Calculated properties

Hf₄SiC₂As (P-6m2) was studied in HSE06 hybrid DFT, where its formation energy equals -0.97 eV/atom.
Within MACE-MPA-0+D3(BJ) (machine-learned potential), ordered Ba₀.₅Sr₀.₅YSe₃ (Cm) (remark: doubtful: it relaxed to a cell whose proportions differ from the given one's by over 8%; without LO-TO splitting) is found to have a highest zone-center phonon of 232 cm-1.
MgS (P42/mnm) (-2% biaxial strain in the (110) plane) was studied in DFT-LDA, where its calculated band gap equals 3.23 eV.
Within LDA+U, CuAl₂AsTe₂ (I-4m2) (remark: without LO-TO splitting) is found to have a highest zone-center phonon of 370 cm-1.
CoSnF₆ (R-3) was studied in PET-OMat-S (machine-learned potential), where its lowest optical phonon at the zone centre (negative if imaginary) equals 98.37 cm⁻¹.
Within MGGAC, CdZn4S3Se2 (R3m) is found to have a calculated band gap of 1.92 eV.
ordered Mg₀.₅Hg₀.₅S₀.₂₅Se₀.₇₅ (P3m1) was studied in PET-OMat-S+D3(BJ) (machine-learned potential) (remark: without LO-TO splitting), where its highest zone-center phonon equals 350 cm-1.
Within HSE06 hybrid DFT, CsKNaSb (P-3m1) ([11-20] axis strained uniaxially by -1.5%) is found to have a calculated smallest direct gap of 0.950 eV, an energy relative to the unstrained cell of 0.717 meV/atom and a uniaxial stress, positive in tension of -0.369 GPa.
CrGe₄ (Im-3m) was studied in GGA-PBEsol, where its bulk modulus equals 93 GPa.
Within PET-MAD-S 1.6 (machine-learned potential), LuSeF (Cmcm) is found to have an energy relative to the P4/nmm structure of -57.86 meV/atom.
Within MACE-MPA-0 (machine-learned potential), CsLi₂CeCl₆ (R-3) is found to have a lowest optical phonon at the zone centre (negative if imaginary) of 41.39 cm⁻¹.
HfZrLiZn (P4mm) was studied in GGA-PBEsol, where its elastic Debye temperature equals 253.2 K.
Within N12, MgScGa₆ (P4/mmm) is found to have a volume of 16.8 Å³/atom.
Within r2SCAN meta-GGA, Ga₂STe₂ (Imm2) is found to have a lowest optical phonon at the zone centre (negative if imaginary) of 64.80 cm⁻¹, a mean lattice thermal conductivity at 300 K of 6.821 W/(m K) and a mean lattice thermal conductivity at 300 K with a single isotope of each element of 6.995 W/(m K).
Within HSE06 hybrid DFT, Ca2CuNiGe2 (P-4m2) is found to have a formation energy of -0.48 eV/atom.
Within r²SCAN+D3(BJ), KCN (Pmmn) is found to have a calculated band gap of 5.62 eV.
HgGaCl (P3m1) was studied in TM (remark: doubtful: it includes the strain energy of another functional's geometry), where its formation energy equals -0.33 eV/atom.
AlInGa₄P₂Sb₄ (Cm) was studied in GGA-PBEsol, where its formation energy equals -0.11 eV/atom.
SrPdAuAg (I-4m2) (using the CaPdAuAg cell parameters) was studied in GGA-PBEsol, where its density of states within about 0.2 eV of the Fermi level equals 0.237 states/eV per atom, its mean Fermi velocity equals 8.468 10⁵ m/s, its Drude plasma energy (mean over directions) equals 5.036 eV, its Drude plasma energy (in the basal plane) equals 5.076 eV, its Drude plasma energy (along c) equals 4.954 eV and its resistivity times mean free path, ρλ (mean over directions) equals 17.09 10⁻¹⁶ Ω m².
Ca2SeH2 (I4/mmm) was studied in HSE06 hybrid DFT, where its volume equals 16.9 Å³/atom.
ordered Cd₀.₇₅Zn₀.₂₅Te (Amm2) ([100] axis strained uniaxially by -3%) was studied in HLE16, where its calculated band gap equals 1.47 eV.
Within MACE-MPA-0 (machine-learned potential), CuGaS₂ (copper gallium disulfide) (R-3m) is found to have a bulk modulus of 71 GPa. In experiments on CuGaS2 (chalcopyrite, I-42d), the bulk modulus is 97 GPa.
GaAs (gallium(III) arsenide) (P4/nmm) was studied in rev-vdW-DF2 (remark: doubtful: the pseudopotential, basis or grid may have caused an error), where its lowest optical phonon at the zone centre (negative if imaginary) equals -31.15 cm⁻¹.
Within GGA-PBEsol, TiNi3 (Pm-3m) (on the lattice of TiRh3) (remark: without LO-TO splitting) is found to have a highest zone-center phonon of 158 cm-1.
Within r2SCAN meta-GGA, Hf₃N₄ (hafnium(IV) nitride) (C2/m) is found to have a volume of 13.0 Å³/atom. As measured, Hf3N4 (I-43d) has a volume of 10.75 Å³/atom (diffraction).
CdIn₂SiAs₃P (Cm) was studied in r²SCAN+rVV10, where its formation energy equals -0.28 eV/atom.
Within vdW-DF3-opt2, Li2ClBr (P-4m2) (at 2 GPa) is found to have a volume of 20.8 Å³/atom.
NiAl (nickel monoaluminide) (P6/mmm) was studied in optB86b-vdW, where its calculated band gap equals 0.00 eV. In the lab, NiAl (CsCl structure, Pm-3m) shows a band gap of 0 eV (metallic, no gap).
Fe₅NiGa₂ (I4/mmm) was studied in r2SCAN meta-GGA, where its magnetic moment equals 1.58 μB/atom.
Mn₃Pt (Pm-3m) (+1% (110) biaxial strain) was studied in GGA-PBEsol (remark: doubtful), where its magnetic moment equals 0.28 μB/atom.
Within HSE06 hybrid DFT, Rb2MnF4 (I4/mmm) (remark: not the ground state) is found to have a volume of 18.1 Å³/atom.
trigonal Se (P3121) (-2% biaxial strain in the (10-10) plane) was studied in PBEsol+D3(BJ), where its volume equals 21.9 Å³/atom. Experiment gives unstrained Se (P3121) a volume of 27.26 Å³/atom (diffraction).